Crystal	Symmetry	System	Functional	Remark	Result	experiment
Li₂AgTl	Fm-3m, no. 225	-	PBE	-	elastic stiffness constant C44 29.38 GPa; isotropic Poisson ratio (VRH) 0.293	-
MnFe	P4/nmm, no. 129	under biaxial strain of -1.5% in the (001) plane	MEAM (force field)	-	E_strained − E_unstrained 2.899 meV per atom; average in-plane normal stress (+ tensile, − compressive) -2.487 GPa	-
Cs₂ClBr	P4/mmm, no. 123	under biaxial strain of +3% in the (001) plane	MACE-MPA-0 (machine-learned potential)	-	volume 41.7 Å³/atom	-
NdVO₃	Pm-3m, no. 221	P = 3 GPa	PBEsol	-	average DOS within approximately ±0.2 eV of the Fermi level 1.485 states/eV per atom; spin polarization near the Fermi level 73.81 %; maximum local spin moment 3.165 Bohr magnetons	-
Ruddlesden-Popper Ba₂SnO₄	I4/mmm, no. 139	-	PBEsol	-	softest optical mode frequency at q = 0 (negative if unstable) 89.98 1/cm; average high-frequency dielectric constant 4.388; static refractive index n(0) averaged over directions 2.095; birefringence Δn (n_e − n_o) 0.031	-
In5GaAlN7	R3m	+2.4% biaxial strain in the (0001) plane	MACE-MPA-0 (machine-learned potential)	-	E_strained − E_unstrained 12.42 meV per atom; average in-plane normal stress (+ tensile, − compressive) 5.449 GPa	-
GeWO5	I4mm	-	PBE	-	m_e* 1.05 m_0	-
WMoS₂Se₂	Pm, no. 6	under biaxial strain of -1.5% in the (001) plane	PBE+D3(BJ)	-	theoretical E_g (direct) 1.218 eV	WMoS2Se2 (alloy, P63/mmc): optical gap 1.74 eV (nanostructure, UV-Vis absorbance)
TaWS₂Se₂	P-6m2, no. 187	-	PBE	doubtful: it includes the strain energy of another functional's geometry	enthalpy of formation -0.81 eV/atom	-
Sc₂InN₃	P-3m1, no. 164	-	PBEsol	-	volume 11.6 Å³/atom	-
MnFe2Ni5	C222	+2% biaxial strain in the (001) plane	MEAM (force field)	-	volume 11.7 Å³/atom	-
WMoTe₄	P-3m1, no. 164	under biaxial strain of +2% in the (0001) plane	rev-vdW-DF2	-	volume 26.2 Å³/atom	-
Al2PSb	R3m	at 1 GPa	PBE	-	softest optical mode frequency at q = 0 (negative if unstable) 72.76 1/cm	-
AlB2-type NbB₂	-	-	PBE	-	enthalpy of formation -0.73 eV/atom	formation enthalpy -251.2 kJ/mol (298 K)
Al2PAs	Cm	-	PBE	doubtful	m_e* 0.33 m_0	-
Mg₃ZnO₄	Cmmm, no. 65	biaxially strained by -3% in the (001) plane, cell otherwise fixed	rigid-ion Morse (force field)	-	E_strained − E_unstrained 24.19 meV per atom; average in-plane normal stress (+ tensile, − compressive) -14.84 GPa	-
Hf₄ZrS₁₀	-	two-dimensional crystal, in-plane uniaxial ε = +1%, ⊥ shortest lattice translation	LDA	-	in-plane strain perpendicular to the loading direction -0.172 %	-
Sr₂HfSnO₆	C2/m, no. 12	P = 12 GPa	PBEsol	doubtful	directionally averaged hole effective mass (harmonic mean) 2.094 m_0	-
Ga₆P₅As	Pmm2, no. 25	under biaxial strain of +0.8% in the (100) plane	GFN1-xTB (tight binding)	-	volume 23.0 Å³/atom	-
Fe2Ni3	R-3m	-	PBE	-	average DOS within approximately ±0.2 eV of the Fermi level 1.103 states/eV per atom; spin polarization near the Fermi level -63.14 %; maximum local spin moment 2.501 Bohr magnetons	-
SnGeBi₄Se₈	-	two-dimensional crystal, in-plane ε_xx = ε_yy = -1.2%	PBEsol	doubtful: the k-mesh, or the interpolation on it, may be too coarse	workfunction 5.44 eV	-
Pb₁₀S₉Se	C2/m, no. 12	[001] axis strained uniaxially by +3%	r2SCAN	-	unit cell dimension a 30.24 Å; lattice parameter b 4.169 Å; lattice parameter c 8.729 Å; density ρ 7.439 g cm⁻³; nearest-neighbor distance averaged over all atoms 2.973 Å; shortest S–X distance (X in the first shell) 2.966 Å	-
Fe₂TaNbO₈	Imm2, no. 44	-	r2SCAN	-	theoretical k-mesh bandgap (can be wider than the actual bandgap, values under 0.1 eV given as 0) 1.66 eV	-
In₅GaP₆	P31m, no. 157	-	PBEsol	without LO-TO splitting	highest phonon wavenumber at q = 0 (without LO–TO splitting) 348 1/cm	-
Ru4GeSi3	R3	+4.5% uniaxial strain along [0001]	PBEsol0	doubtful: the k-points may have missed a band edge, or a crossing of bands	theoretical E_gap 1.20 eV	-
FeRhNi₂	Pmm2, no. 25	lattice fixed to that of FeCoNi₂	PBE	-	average DOS within approximately ±0.2 eV of the Fermi level 0.895 states/eV per atom; spin polarization near the Fermi level -7.14 %; maximum local spin moment 2.844 Bohr magnetons	-
TiWGa₆	C2/m, no. 12	-	SevenNet-l3i5 (machine-learned potential)	doubtful: it relaxed to a cell whose proportions differ from the given one's by over 8%	volume 15.5 Å³/atom	-
MnCrP2	P-3m1	-	r2SCAN	doubtful	average DOS within approximately ±0.2 eV of the Fermi level 0.600 states/eV per atom; avg. Fermi velocity v_F 3.040 10⁵ m/s; spin polarization near the Fermi level -36.44 %; maximum local spin moment 2.461 Bohr magnetons	-
LiNbS3	Cc	at 16 GPa	PBEsol	-	density ρ 4.232 g cm⁻³; nearest-neighbor distance averaged over all atoms 2.276 Å; shortest interatomic distance involving Nb 2.269 Å	-
MgZn₅S₄Te₂	P3m1, no. 156	-	GLLB-SC	-	directionally averaged hole effective mass (harmonic mean) 0.437 m_0	-
YSc₂In₂N₅	Cmcm, no. 63	-	PET-OMAD-S (machine-learned potential)	-	bulk modulus B_0 178 GPa	-
SnO₂	P4₂/nmc, no. 137	-	LDA	-	softest optical mode frequency at q = 0 (negative if unstable) -54.62 1/cm	-